Calculations on TaPd (P4/nmm) (-1.5% biaxial strain in the (001) plane) with PET-OMat-S (machine-learned potential) (remark: without LO-TO splitting) yield a top zone-centre optical mode of 202 cm^-1. Calculations on ReIr5 (Cmmm) (+3% biaxial strain in the (001) plane) with r²SCAN (remark: without LO-TO splitting) yield a top zone-centre optical mode of 188 cm^-1. Calculations on B6Si (R-3m) with GGA-PBEsol (remark: without LO-TO splitting) yield a top zone-centre optical mode of 988 cm^-1. With GGA-PBEsol, we obtain for InGaAl2Sb2As2 (Cm) (+2.4% [010] uniaxial strain) (remark: without LO-TO splitting) a top zone-centre optical mode of 331 cm^-1. Calculations on MgNa2SnSSe3 (Cm) with GGA-PBEsol (remark: without LO-TO splitting) yield a top zone-centre optical mode of 322 cm^-1. Calculations on HgSnAsSb (I212121) with r²SCAN (remark: without LO-TO splitting) yield a top zone-centre optical mode of 203 cm^-1. Calculations on OII-hafnium(IV) oxide (biaxial ε_∥ = -2.4%, (001) plane) with GGA-PBEsol (remark: without LO-TO splitting) yield a top zone-centre optical mode of 705 cm^-1. In experiments on unstrained HfO2 (P21/c), the highest zone-centre phonon is 773 cm⁻¹ (Raman scattering). Calculations on SnSe (stannous selenide) (Fmm2) (under 2 GPa) with LDA (remark: without LO-TO splitting) yield a top zone-centre optical mode of 160 cm^-1. With PET-MAD-S 1.6 (machine-learned potential), we obtain for Rb2AgRhH6 (P-3m1) (remark: without LO-TO splitting) a top zone-centre optical mode of 1917 cm^-1. Calculations on Na2Li2CaP2 (R-3m) (uniaxially strained by -2.4% along [1-100], zero transverse strain) with r²SCAN (remark: without LO-TO splitting) yield a top zone-centre optical mode of 442 cm^-1. With r²SCAN, we obtain for HfTi2Ag3 (P4/mmm) (remark: without LO-TO splitting) a top zone-centre optical mode of 206 cm^-1. Calculations on In3Ga2P2Sb3 (C2) (biaxial ε_∥ = +0.8%, (010) plane) with MACE-MPA-0 (machine-learned potential) (remark: without LO-TO splitting) yield a top zone-centre optical mode of 318 cm^-1. With MACE-MPA-0 (machine-learned potential), we obtain for WMoO6 (R3m) (at 4 GPa) (remark: without LO-TO splitting) a top zone-centre optical mode of 1044 cm^-1. With vdW-DF3-opt2, we obtain for HfRuNiAl (F-43m) (remark: without LO-TO splitting) a top zone-centre optical mode of 281 cm^-1. With GGA-PBEsol, we obtain for Al3NP2 (Imm2) (remark: without LO-TO splitting) a top zone-centre optical mode of 655 cm^-1. With GGA-PBEsol, we obtain for CaAgAs (F-43m) (remark: without LO-TO splitting) a top zone-centre optical mode of 198 cm^-1. With HSE, we obtain for MnIrPtAl (F-43m) (remark: without LO-TO splitting) a top zone-centre optical mode of 286 cm^-1. Calculations on TaPt (Pmma) with r²SCAN (remark: without LO-TO splitting) yield a top zone-centre optical mode of 176 cm^-1. Calculations on CsRbF2 (P4/mmm) with GGA-PBEsol (remark: without LO-TO splitting) yield a top zone-centre optical mode of 238 cm^-1. With r²SCAN+rVV10, we obtain for Zr2HfS2Se4 (P3m1) (remark: without LO-TO splitting) a top zone-centre optical mode of 322 cm^-1. With PET-OMat-S (machine-learned potential), we obtain for Ta3Cr (P4/mmm) (under biaxial strain of +2% in the (100) plane, other dimensions fixed) (remark: without LO-TO splitting) a top zone-centre optical mode of 234 cm^-1. With r²SCAN, we obtain for LaCoNiAs2 (I-4m2) (-3% [001] uniaxial strain) (remark: doubtful: it relaxed to a cell whose proportions differ from the given one's by over 8%; without LO-TO splitting) a top zone-centre optical mode of 248 cm^-1. Calculations on YZn2SbO6 (R3) with SevenNet-0 (machine-learned potential) (remark: without LO-TO splitting) yield a top zone-centre optical mode of 661 cm^-1. With GGA-PBEsol, we obtain for MgV2O6 (C2/m) (remark: doubtful: this method may have relaxed the cell to another structure than the given one; without LO-TO splitting) a top zone-centre optical mode of 1002 cm^-1. When it is measured, the highest zone-centre phonon is 925 cm⁻¹ (powder, Raman). With GGA-PBEsol, we obtain for Ir2Cu (I4/mmm) (remark: without LO-TO splitting) a top zone-centre optical mode of 234 cm^-1. With PET-MAD-S 1.6 (machine-learned potential), we obtain for MoC (molybdenum monocarbide) (Cmcm) (remark: without LO-TO splitting) a top zone-centre optical mode of 584 cm^-1. With SevenNet-l3i5 (machine-learned potential), we obtain for BaMgOS (P63mc) (remark: without LO-TO splitting) a top zone-centre optical mode of 599 cm^-1. With HSE, we obtain for MgPtRhIn (F-43m) (remark: without LO-TO splitting) a top zone-centre optical mode of 276 cm^-1. With PET-MAD-S 1.6 (machine-learned potential), we obtain for SnPo (F-43m) (remark: without LO-TO splitting) a top zone-centre optical mode of 104 cm^-1. With r²SCAN, we obtain for Rb2HgGeSe4 (I-42m) (-1.5% biaxial strain in the (100) plane, other dimensions held) (remark: without LO-TO splitting) a top zone-centre optical mode of 270 cm^-1. Calculations on TaPtSe3Te (Cm) (biaxial ε_∥ = -2.4%, (100) plane) with rVV10 (remark: without LO-TO splitting) yield a top zone-centre optical mode of 247 cm^-1. Calculations on In7Sb2 (P-31m) with GGA-PBEsol (remark: without LO-TO splitting) yield a top zone-centre optical mode of 99 cm^-1.